Crystal, Symmetry, Case, Method, Remark, Energy of formation [eV per atom], experimental value
InGaAl2Sb3As, Pm, -, PET-OMat-S (machine-learned potential), -, -0.2, -
Co-Al-Fe compound Co₃AlFe₂, P3̄m1, -, WC, -, -0.3, -
CdHg4STe4, Cm, -, PET-MAD-S 1.6 (machine-learned potential), -, -0.3, -
ClCsO₃, Pmn2₁, -, GGA-PBE, -, -0.8, "ClCsO3 (R3m): formation enthalpy -411.7 kJ/mol (298.15 K, National Bureau of Standards evaluation of thermochemical measurements)"
MoS₃Se₃W₂, Cm, -, DFT-LDA, doubtful: it includes the strain energy of another functional's geometry, -0.8, -
C54 titanium disilicide, Fddd, -, DFT-LDA, -, -0.7, "formation enthalpy -160 kJ/mol, or -0.554 eV/atom (mass spectrometry)"
CN₂Ti₃, P3̄m1, -, GGA-PBEsol, -, -1.7, -
MgZn4O5, Imm2, -, r²SCAN+D3(BJ)-ATM, -, -1.9, -
AlB₂N₃, I4̄m2, -, GGA-PBE, -, -1.0, -
Bi4Se5S, Pm, -, vdW-DF-C09, -, -0.4, -
potassium zinc selenide (K₆ZnSe₄), P6₃mc, -, GGA-PBEsol, doubtful: it includes the strain energy of another functional's geometry, -1.2, -
cesium tin lead bromide (Cs₃Sn₂PbBr₉), P3̄m1, -, vdW-DF-C09, -, -1.7, -
Cr₂SSi₂Te₅, -, 2D form, SevenNet-l3i5 (machine-learned potential), -, -0.3, -
InGaAlN3, P21, -, PET-OMat-S (machine-learned potential), -, -0.6, -
In₆SSe₅, Cm, -, PET-OMat-S+D3(BJ) (machine-learned potential), -, -0.5, -
zinc-blende SnC, F-43m, -, MACE-MPA-0 (machine-learned potential), -, 0.7, -
indium aluminum arsenide (InAl₃As₄), Cm, -, GGA-PBEsol, -, -0.4, -
S₄Se₂W₃, Cm, -, optB88-vdW, doubtful: it includes the strain energy of another functional's geometry, -0.9, -
Rb₂CdCl₄ (rubidium tetrachlorocadmate), I4/mmm, -, MS2, -, -1.7, -
B₂OS₅Sc₂, C2, -, GGA-PBE, -, -1.3, -
WSeS (tungsten sulfoselenide), C2/m, "2D form, 1L", MACE-MPA-0+D3(BJ) (machine-learned potential), -, -0.7, -
Cd₃MgS₂Se₂, Cm, -, GGA-PBEsol, -, -0.8, -
Hf₃N₄O₆Ti₃, Amm2, -, DFT-LDA, -, -2.8, -
indium gallium magnesium oxide (InGaMgO₄), R3m, -, GGA-PBE, doubtful: it includes the strain energy of another functional's geometry, -2.0, -